Computed values

## ZrWRu2P2(11-1) surface (P21/m)
PET-MAD, on structures that it relaxed and DFT didn't results
remark: on (11−1), with the saddle 0.81 eV below the gas
energy barrier for dissociating gaseous N2 on the surface from a machine learning force field (MLFF), with structures optimised by the same model: 0.00 eV

## Nd4N2Se3 (C2/m)
r2SCAN results
mean atomic volume: 25.6 Å³ per atom
measured: Nd4N2Se3 (C2/c): volume 23.47 Å³/atom (diffraction)

## α-germanium selenide
rev-vdW-DF2 results
density: 5.27 g cm⁻³
energy relative to competing phases: 31 meV/atom
measured: density 5.6 g/cm³ (orthorhombic, 298 K)

## Pd8P(131) surface (Cmmm)
r2SCAN results
surface energy σ: 1.56 J/m2

## ThGa (Pnma)
PBE results
density: 9.70 g cm⁻³
energy relative to competing phases: 3 meV/atom
cohesion energy: 4.98 eV atom⁻¹
electronic DOS g(E_F): 0.95 per eV per atom

## Σ3(111) boundary of Nb containing two B solutes
VASP (PBEsol) results
solute segregation energy: -1.23 eV per solute
embrittlement energy: -0.537 eV per solute
GB excess volume: 0.537 Å

## Li2BaI4(130) surface (Cccm)
r²SCAN+rVV10 results
surface energy σ: 0.25 J/m2

## Si: the Si(001) surface with 2 O and 4 H added, and 2 Si removed, structure 79c3a1
Our DFT code (PBEsol) results
energy change from the start: -0.10 eV

## CuScO2 grown at 1100 °C (anion share 1, Cu share 0.5) with Mg at a doping level of 10^16 cm⁻³
VASP (PBEsol) results
acceptor ionization energy: 0.256 eV

## GaAs doped to 10^17.4 cm⁻³ with zinc, grown at 700 °C in 10^−1 bar of hydrogen with the anion chemical potential a fraction 0.38 of the way from the anion-poor to the anion-rich limit, and subsequently annealed at 400 °C
HSE (33% exact exchange) defect and phase energies with PBEsol corrections in mass action results
remark: in holes, at the solubility limit
log10 of the doping limit per cubic centimeter: 19.62

## NaVO3·H2O (Pna21)
r2SCAN results
density: 2.59 g cm⁻³
energy relative to competing phases: 37 meV/atom
cohesion energy: 4.64 eV atom⁻¹

## Ta4SiSb2(110) surface (I4/mcm)
r2SCAN results
remark: on (110), nearest to Ta
r2SCAN activation energy for dissociation of adsorbed H2: 0.06 eV
transition-state energy E_TS for dissociative adsorption of H2 (r²SCAN): -0.20 eV
r2SCAN dissociative adsorption energy of H2 (adjacent fragments): -0.86 eV

## Ru2Ga2Al(110) surface (I4/mmm)
learned potential, on a structure that it relaxed and DFT didn't results
hydrogen adsorption energy predicted by a machine-learning interatomic potential on a structure optimised by the potential rather than by DFT: -0.62 eV
CH3 adsorption energy E_ads by machine-learned force field (MLFF-optimised geometry, not re-optimised with DFT): 0.29 eV
machine-learning force field (MLFF) ΔE_ads(H) − ΔE_ads(CH3) after MLFF relaxation with no DFT refinement: -0.91 eV

## HgS2O7 (P21/c)
HSE06+D3 results
mean atomic volume: 13.5 Å³ per atom

## YAl2Ge2(0001) surface (P-3m1)
PBE results
electron work function: 4.13 eV

## WNiP (Pnma)
r2SCAN results
formation energy per atom: -0.31 eV atom⁻¹

## Ag3TaSe4(110) surface (P-43m)
HSE06, with the vacuum from r²SCAN+rVV10 results
ionization energy I from DFT-HSE06: 5.20 eV
depth of the HSE06 conduction band minimum below the vacuum level: 2.70 eV

## Y3Ni2PdBi3 (Pmm2)
HSE06 results
calculated bandgap: 0.00 eV

## TbNi2B6 (Immm)
PBEsol results
mean atomic volume: 8.9 Å³ per atom

## AlSb with 45% AlAs, doped with 10^17.8 cm⁻³ Be, grown at 850 °C with anion share 1 and 10^0 bar of hydrogen
Our DFT code (r²SCAN) results
acceptor ionization energy: 0.0421 eV

## half-Heusler YNiBi
r2SCAN results
formation energy per atom: -0.76 eV atom⁻¹

## VN metal gate on 1.8 nm of HfO2 over 0.7 nm of SiO2 with 1 zirconium atom(s) in the capping plane and with 3 oxygen-plane and 4 contact-plane sites vacant
Our DFT code (LDA) results
threshold voltage (Vt): 0.0803 V
base-10 logarithm of the gate leakage current density: -2.93 A/cm²
effective workfunction: 4.28 eV
separation work: 8.53 J/m2

## S-bridged Si dimer terminated by H (left) and CH3 (right) at a strain of +1%
PBE results
destabilization energy from strain and crowding: 0.34 eV per dimer
ionization energy E_I: 4.65 eV

## BaPd (Fm-3m)
r²SCAN+rVV10 results
mean atomic volume: 32.4 Å³ per atom

## CaAuSn (F-43m), (110) surface
r2SCAN results
electron work function: 3.44 eV

## 0.65 µm of Ga4As3P, doped to 1e15 cm⁻³
PBEsol results
ΔE vs. binaries: 6.2 meV/atom

## lanthanum nitride (R3m)
r2SCAN results
formation energy per atom: -1.53 eV atom⁻¹
measured: LaN (Fm-3m): formation enthalpy -71.5 kcal/mol (298 K)

## TiCu2Si2 (I4/mmm)
r2SCAN results
magnetic moment per atom: 0.00 μ_B/atom

## TbZrNi2Sb2(001) surface (P-4m2)
RPBE results
RPBE adsorption energy of O: -1.12 eV

## BaPaF7 (P21/m)
r2SCAN results
calculated bandgap: 5.02 eV

## InCl (Cmcm)
TASK results
calculated TASK lowest direct band gap minus fundamental band gap: 0.06 eV

## Ca2YF7 (C2)
PBEsol ΔSCF results
Ce³⁺ Stokes shift: 1.14 eV